P (space group P-3m1), sheet, 2 layers | rev-vdW-DF2 | cleavage energy Ecl 0.33 J/m^2
SnSi3C2Ge2 (space group P3m1) | GFN1-xTB (tight binding) | DOS within ~0.4 eV of EF 0.098 states/eV per atom
Ba3CaTe3Se (space group Amm2) | r2SCAN meta-GGA | mean atomic volume 39.5 Å³/atom
Ti3Pt4Si4 (space group C2/m), neutral Ti vacancy (V_Ti) (14-fold site), cell size N_atoms = 33 | vdW-DF3-opt2 | DOS within ~0.4 eV of EF 0.488 states/eV per atom
Zr3N2 (space group R-3c), neutral Zr interstitial (Zr_i), Zr-rich limit, 30-atom supercell | r2SCAN meta-GGA | E_form 7.22 eV
HfAg5 (space group P4/mmm) | r2SCAN meta-GGA | K0 105 GPa
Ga2GeTe(110) surface (space group I-42d), 12.6-Å-thick slab | DFT-LDA | electron affinity 4.28 eV
Ag5CuAu2 (space group Pmm2) | MACE-MPA-0 (machine-learned potential) | GH 26.22 GPa | VRH-averaged elastic modulus E 72.02 GPa | Γ-point frequency of the computational cell's topmost phonon branch 166.8 cm^-1 | excess enthalpy over a mechanical mixture of Pmm2 Ag5Cu3 and Pmm2 Ag5Au3 -0.118 meV/atom | polycrystalline Poisson's ratio ν (Hill average) 0.373 | polycrystalline longitudinal sound velocity 3.297 km s⁻¹
LiNb2O4 (space group Pnnm) | DFT (PBEsol) | DOS within ~0.4 eV of EF 0.494 states/eV per atom
Cr5S8 (space group C2/m), substitutional O on the S site (O_S) (site 2 of 3), 1 out of 16 | DFT (PBEsol) (remark: not the ground state) | ΔE_sub -1.34 eV
La3Au2As4(110) surface (space group C2/m), 7.9-Å-thick slab | HSE06 hybrid DFT | workfunction 3.96 eV
MnP-type IrSi | DFT (PBEsol) | mean atomic volume 14.0 Å³/atom [experimental value: volume = 13.99 Å³/atom (diffraction)]